cubic strontium chloride, under uniaxial strain of -0.8% in the [110] direction / HISS+SOC / theoretical smallest direct gap 7.438 eV [experimental value: unstrained SrCl2 (Fm-3m): band gap = 7.5 eV (Cl K and L2)]